First-principles data

When hexagonal lithium borocarbide [#194] is calculated with r²SCAN, the atomic volume is 7.6 Å³ per atom.

We ran r²SCAN on orthorhombic Ti5B2O3 [#65] and found that its modulus of elasticity in shear is 107 GPa and its modulus of elasticity is 275 GPa.

When trigonal W12Te2Se11S11 [#157] (start: r²SCAN) is calculated with GW (G0W0@r2SCAN), the theoretical band gap is 1.06 eV.

When cubic Cs2RbCuF6 [#225] is calculated with r2SCAN+U, the ΔHf is -2.56 eV/atom.

When monoclinic Sr2Cu2MgZrSe6 [#14] is calculated with r²SCAN, the density is 5.42 g/cm^3, the energy above the convex hull of competing phases is -1 meV atom⁻¹ and the cohesion energy is 4.31 eV/atom.

We ran r2SCAN+rVV10 on AgIn3Se5 [Cm] and found that its atomic volume is 27.7 Å³ per atom.

When AlB2-type tantalum diboride [#191] (compare: mixture) is calculated with LDA, the LDA equilibrium volume is 8.85 Å³ per atom and the formation energy in the local density approximation is -0.719 eV/atom. As measured, it has a volume of 8.98 Å³/atom (diffraction) and a formation enthalpy of -209.3 kJ/mol (298 K).

When the (201) surface of Ba3Sc2Te2O12 [P42/mcm] is calculated with r²SCAN, the specific surface energy is 1.24 J/m^2.

When tetragonal RaMgSi [#129] is calculated with r²SCAN, the total magnetic moment per atom is 0.00 μ_B/atom.

When CdZnO2 [P41212] is calculated with HSE06, the total magnetic moment per atom is 0.00 μ_B/atom.

We ran r²SCAN on tetragonal FePt8 [#139] and found that its total magnetic moment per atom is 0.66 μ_B/atom.

When GdBi17Sb6Se36 [Pm] is calculated with r2SCAN+rVV10 (remark: the magnetic order is undecided), the total magnetic moment per atom is 0.12 μ_B/atom.

When the (110) surface of Rh2ZnIn [Fm-3m] is calculated with RPBE, the H adsorption energy (RPBE) is -0.41 eV.

When monoclinic InAlCl4 [#14] is calculated with r²SCAN, the STH level depth is 2.92 eV and the hole self-trapping energy is 1.30 eV.

When monoclinic In16Ga15Si2P31 [#6] is calculated with r2SCANh, the atomic volume is 22.8 Å³ per atom.

We ran r2SCAN+rVV10 on PbMgTeO6 [P42nm] and found that its total magnetic moment per atom is 0.00 μ_B/atom.